DFT results

Within PET-OMAD-S (machine-learned potential), chalcopyrite CuGaTe2 in I-42d (on the lattice of CuAlTe2) is found to have an elastic constant C44 of 30.84 GPa, a Poisson's ratio (Hill average) of 0.313, a longitudinal speed of sound in a polycrystal of 3.716 km/s, a transverse speed of sound in a polycrystal of 1.938 km/s and an elastic Debye temperature of 215.2 K. When unstrained CuGaTe2 (I-42d) is measured, the longitudinal speed of sound is 3.98 km/s (roughly, by ultrasonic pulses), the transverse speed of sound is 2.072 km/s and the Debye temperature is 226.2 K (extrapolated to 0 K).

Within Stillinger-Weber (force field), Hg7Se2Te5 in R3m is found to have an elastic constant C44 of 13.83 GPa, a Poisson's ratio (Hill average) of 0.346, a longitudinal speed of sound in a polycrystal of 2.828 km/s, a transverse speed of sound in a polycrystal of 1.373 km/s and an elastic Debye temperature of 144.6 K.

Within MACE-MPA-0 (machine-learned potential), Al$_2$Cu$_2$Ti$_3$ in I4mm is found to have an elastic constant C44 of 91.11 GPa, a Poisson's ratio (Hill average) of 0.298, a longitudinal speed of sound in a polycrystal of 6.372 km/s, a transverse speed of sound in a polycrystal of 3.417 km/s and an elastic Debye temperature of 462.0 K.

fcc Cu was studied in DFT-PBEsol, where its elastic constant C44 equals 93.12 GPa. In the lab, it shows a C44 of 75.46 GPa (fcc, 300 K, resonant ultrasound spectroscopy).

Within SevenNet-0 (machine-learned potential), Zr$_2$LaKO$_6$ in P4/mmm is found to have an elastic constant C44 of 63.11 GPa, a Poisson's ratio (Hill average) of 0.290, a longitudinal speed of sound in a polycrystal of 7.120 km/s, a transverse speed of sound in a polycrystal of 3.873 km/s and an elastic Debye temperature of 526.4 K.

rutile-type SiO$_2$ was studied in DFT-PBE, where its elastic constant C44 equals 231.2 GPa, its transverse speed of sound in a polycrystal equals 7.002 km/s and its elastic Debye temperature equals 1150 K. Experiment gives it a C44 of 258 GPa (single crystal, Brillouin scattering), a transverse speed of sound of 7.36 km/s (stishovite, 298 K, isotropic average from elastic moduli) and a Debye temperature of 1217 K (stishovite, from elastic constants, from room-temperature mean sound velocity).

Mg$_2$Ge$_3$O$_8$ in P6$_3$mc was studied in rigid-ion Morse (force field), where its elastic constant C44 equals 36.37 GPa, its Poisson's ratio (Hill average) equals 0.323, its longitudinal speed of sound in a polycrystal equals 7.308 km/s, its transverse speed of sound in a polycrystal equals 3.740 km/s and its elastic Debye temperature equals 570.5 K.

L12 Ir$_3$Ta was studied in DFT-PBE, where its elastic constant C44 equals 262.2 GPa, its Poisson's ratio (Hill average) equals 0.235, its longitudinal speed of sound in a polycrystal equals 5.434 km/s, its transverse speed of sound in a polycrystal equals 3.200 km/s and its elastic Debye temperature equals 428.4 K.

Within PET-MAD-S 1.6 (machine-learned potential), Cd$_5$S$_2$Se$_2$Te in I4mm is found to have an elastic constant C44 of 26.00 GPa, a Poisson's ratio (Hill average) of 0.301, a longitudinal speed of sound in a polycrystal of 3.759 km/s, a transverse speed of sound in a polycrystal of 2.007 km/s and an elastic Debye temperature of 234.1 K.

Within MACE-MPA-0 (machine-learned potential), NiPdCo$_2$ in P$\bar{6}$m2 is found to have an elastic constant C44 of 84.78 GPa, a Poisson's ratio (Hill average) of 0.301, a longitudinal speed of sound in a polycrystal of 5.869 km/s, a transverse speed of sound in a polycrystal of 3.134 km/s and an elastic Debye temperature of 451.8 K.

Hg$_4$MgS$_4$Se in R3m was studied in PET-OMat-S (machine-learned potential), where its elastic constant C44 equals 14.21 GPa, its Poisson's ratio (Hill average) equals 0.348, its longitudinal speed of sound in a polycrystal equals 3.308 km/s, its transverse speed of sound in a polycrystal equals 1.596 km/s and its elastic Debye temperature equals 178.3 K.

TiHfN$_2$ in P4/mmm was studied in SevenNet-0 (machine-learned potential), where its elastic constant C44 equals 69.96 GPa, its Poisson's ratio (Hill average) equals 0.322, its longitudinal speed of sound in a polycrystal equals 6.680 km/s, its transverse speed of sound in a polycrystal equals 3.426 km/s and its elastic Debye temperature equals 517.3 K.

WMoSe6 in P4/mmm was studied in PET-OMAD-S (machine-learned potential), where its elastic constant C44 equals 10.43 GPa and its Poisson's ratio (Hill average) equals 0.359.

Ni$_8$PI in P$\bar{4}$ was studied in PET-OMat-S (machine-learned potential), where its elastic constant C44 equals 9.71 GPa.

Within MACE-MPA-0 (machine-learned potential), ZnSnSSe in R3m (remark: doubtful: it relaxed to a cell whose proportions differ from the given one's by over 8%) is found to have an elastic constant C44 of 0.38 GPa and a Poisson's ratio (Hill average) of 0.351.

Pb$_3$C$_2$Ge in P3m1 was studied in PET-MAD-S 1.6 (machine-learned potential), where its elastic constant C44 equals 25.26 GPa.